First-principles data

1. monoclinic ordered MgS₀.₇₅Te₀.₂₅ (Pm): RPBE calculated energy gap 2.25 eV
2. orthorhombic AgAl₃Cu₂ (Fmm2), +0.8% isotropic strain within the (001) plane: PBEsol calculated energy gap 0.00 eV
3. orthorhombic NbO₁₀Ta₂V (Amm2), P = 10 GPa: PBE0 calculated energy gap 4.12 eV
4. B₃NP₂, nanosheet: PBEsol calculated energy gap 0.85 eV
5. hexagonal Ag₃Bi₂K₃ (P6̄m2): HSE06+D4 calculated energy gap 0.00 eV
6. orthorhombic N₈Si₆Sr (Imm2), under uniaxial strain of -1.5% in the [001] direction: PBE+D3 calculated energy gap 3.27 eV [experiment: unstrained N8Si6Sr (Imm2): band gap 3.6 eV (powder, diffuse reflectance edge)]
7. trigonal AgCo₃CuIn (P3m1): PBE calculated energy gap 0.00 eV
8. tetragonal perovskite HfO₃Sr, +4.5% isotropic strain within the (001) plane: HSE06@PBE calculated energy gap 5.59 eV [experiment: unstrained HfO3Sr (cubic perovskite, Pm-3m): band gap 6.1 eV]